At the r2SCAN level, Hf₃Ge (space group I4̄, #82) shows a ρ of 12.42 g/cm^3, a ΔE vs. competing phases of 23 meV atom⁻¹, an atomisation energy per atom of 6.26 eV per atom and an electronic DOS g(EF) of 0.78 per eV per atom.
At the r2SCAN level, Ta₃SnC₂(0001) (space group P6₃/mmc, #194) shows an adsorption energy of the undissociated H₂O molecule with the r²SCAN meta-GGA of -0.79 eV.
According to r2SCAN, TaNb₃₈O₄₀ (space group P1, #1) has a bulk modulus B of 259 GPa.
At the HSE06 level, RbBa₂BiO (space group P4/mmm, #123) shows a computed Eg^dir of 0.52 eV and a computed band gap including spin-orbit coupling of 0.00 eV.
At the r2SCAN level, magnesium aluminium oxide (space group P2₁3, #198) shows a cell volume per atom of 9.4 A^3/atom. As measured, MgAl2O4 (Fd-3m) has a volume of 9.42 Å³/atom (diffraction).
According to r2SCAN, SrYMgTaO₆(112̄) (space group P1̄, #2) has a specific surface energy of 1.36 J/m².
At the HSE06 level, K₂LiYH₆ (space group Fm3̄m, #225) shows a computed Eg^dir of 4.15 eV and a computed band gap including spin-orbit coupling of 3.51 eV.
At the r2SCAN level, LaPrHo₂Sb₂Se₂ (space group I4/mmm, #139) (remark: 4f moments left out) shows a total magnetic moment per atom of 0.00 μB/atom.
At the rev-vdW-DF2 level, 2H-moly disulfide (space group P6₃/mmc, #194) shows a ρ of 4.95 g/cm^3 and a ΔE vs. competing phases of -291 meV atom⁻¹. Experimentally, it has a density of 5.06 g/cm³ (molybdenite).
According to the study of doping limits (r²SCAN+rVV10, against HSE06's band edges), Na₂Si₂Se₅ (space group Cmcm, #63) has an n-type dopability limit below the conduction-band minimum (CBM) of 1.45 eV, an EF − EV at the p-type doping limit of 0.89 eV and a max(n-type doping limit below CBM, p-type doping limit above VBM) of 1.45 eV.
According to HSE06, GaSbS₃ (space group Cmc2₁, #36) has a computed band gap of 2.40 eV.
According to r2SCAN, Pt₆Ga₅Al (space group P6̄2m, #189) has a cell volume per atom of 16.8 A^3/atom.